We ran DFT-PBEsol on disilver telluride in P2_12_12_1 and found that its bulk modulus is 68 GPa. Experiment gives Ag2Te (monoclinic beta-Ag2Te, P21/c) a bulk modulus of 66.48 GPa (powder, 300 K, high-pressure XRD). We ran SevenNet-0 (machine-learned potential) on Ge1 N1 Ni1 Sr1 in P4/nmm and found that its formation energy is -0.51 eV per atom. When O6 Sn1 Sr2 Ti1 in I4/m is calculated with DFT-PBEsol, the volume is 12.5 Å³ per atom. When Al1 Zn2 in C2/m is calculated with DFT-r2SCAN, the density of states within about 0.2 eV of the Fermi level is 0.293 states/eV per atom. When La2ZnO2 in I4/mmm is calculated with DFT (LDA), the formation energy is -2.49 eV per atom. When Hf2TaN2 in R-3m is calculated with r²SCAN+rVV10, the density of states within about 0.2 eV of the Fermi level is 0.328 states/eV per atom. We ran DFT-r2SCAN on Bi1 Ca1 I1 Sr1 in R3m and found that its computed band gap is 1.41 eV. When hexagonal dilithium peroxide is calculated with BEEF-vdW, the volume is 8.3 Å³ per atom. Experiment gives it a volume of 8.47 Å³/atom (diffraction). When Ni1 Pd4 in I4/mmm (-1% uniaxial strain along [110]) is calculated with MACE-MPA-0 (machine-learned potential), the energy relative to the unstrained cell is 0.410 meV/atom and the uniaxial stress, positive in tension is -0.889 GPa. We ran HLE16 on K4 Se1 Te1 in R-3m and found that its mean electron effective mass is 0.44 electron masses. We ran DFT-HSE06 on SnGe5Si2 in Amm2 and found that its formation energy is 0.06 eV per atom. We ran DFT-PBEsol on cadmium diarsenide in I4_122 (-1.6% uniaxial strain along [110]) (remark: without LO-TO splitting) and found that its highest zone-center phonon frequency is 254 cm⁻¹. We ran GFN1-xTB (tight binding) on B2 N1 P1 in P-4m2 and found that its lowest optical phonon at the zone centre (negative if imaginary) is 387.7 cm⁻¹. When Ca3 S2 Te1 in P-3m1 is calculated with DFT-PBEsol, the elastic Debye temperature is 360.8 K. When Ca1 Se2 Sn1 Sr2 Te2 in P2/m is calculated with DFT-HSE06, the computed smallest direct gap is 2.326 eV. We ran MACE-MPA-0 (machine-learned potential) on Al3 In3 Y2 in Pmmm and found that its lowest optical phonon at the zone centre (negative if imaginary) is 68.98 cm⁻¹. When Al1 Pd3 in Pm-3m (on the lattice of Pd3In) is calculated with DFT-PBEsol, the density of states within about 0.2 eV of the Fermi level is 0.882 states/eV per atom and the mean Fermi velocity is 3.224 10⁵ m/s. When hcp aluminium is calculated with DFT-HSE06, the lowest optical phonon at the zone centre (negative if imaginary) is 142.6 cm⁻¹. We ran GAM on ZrSi7 in Fm-3m (remark: doubtful) and found that its density of states within about 0.2 eV of the Fermi level is 0.316 states/eV per atom. We ran DFT-HSE06 on As1 Cd1 La1 O1 in P4/nmm and found that its lowest optical phonon at the zone centre (negative if imaginary) is 47.63 cm⁻¹. We ran DFT-r2SCAN on Ag1 Cu1 Li1 in P3m1 (on the lattice of PdAgCu) and found that its resistivity times mean free path, ρλ (in the basal plane) is 7.484 10⁻¹⁶ Ω m² and its resistivity times mean free path, ρλ (along c) is 16.12 10⁻¹⁶ Ω m². We ran DFT-HSE06 on Hf1 Mg2 Pt4 Sc1 Sr2 in C222 and found that its transverse speed of sound in a polycrystal is 1.729 km/s and its elastic Debye temperature is 204.7 K. We ran DFT (LDA) on HfZrPtSe6 in P3m1 and found that its density of states within about 0.2 eV of the Fermi level is 0.166 states/eV per atom. We ran DFT-r2SCAN on Al3 Ga1 P3 Sb1 in Pmm2 and found that its volume is 22.5 Å³ per atom. When Sn1 Ti3 in Pm-3n is calculated with PBEsol+DMFT, the largest lasting moment of a d shell in the paramagnet is 0.346 μB, the largest instantaneous moment of a d shell is 1.699 μB and the mass enhancement of the quasiparticles is 1.350. We ran PET-MAD-S 1.6 (machine-learned potential) on As1 Co2 Sb1 Te2 in P2_1 and found that its lowest optical phonon at the zone centre (negative if imaginary) is 96.66 cm⁻¹. We ran WC on As2 Ga1 In4 P3 in Imm2 (remark: doubtful: the gap is so narrow that the bands may be inverted) and found that its mean electron effective mass is 0.02 electron masses. We ran MACE-MPA-0 (machine-learned potential) on Pt3Cd2Cu in P-3m1 (remark: without LO-TO splitting) and found that its highest zone-center phonon frequency is 219 cm⁻¹. When Ti5AlC2 in P-6m2 is calculated with DFT-PBEsol, the elastic constant C33 is 266.4 GPa, the elastic constant C44 is 87.88 GPa, the Poisson's ratio (Hill average) is 0.223, the longitudinal speed of sound in a polycrystal is 7.907 km/s, the transverse speed of sound in a polycrystal is 4.722 km/s and the elastic Debye temperature is 650.2 K. When Al1 Bi1 Te3 in P2_1/m is calculated with PBE0-1/3 (remark: doubtful: the k-mesh, or the interpolation on it, may be too coarse), the computed band gap is 1.42 eV. We ran vdW-DF on CuC4N2H4Cl2 in C2/m and found that its volume is 12.7 Å³ per atom. As measured, it has a volume of 11.66 Å³/atom (293 K, diffraction). We ran DFT-PBEsol on zirconium orthogermanate in Cmmm (-1.5% biaxial strain in the (001) plane) and found that its energy relative to the unstrained cell is 5.994 meV/atom and its mean in-plane stress, positive in tension is -5.840 GPa.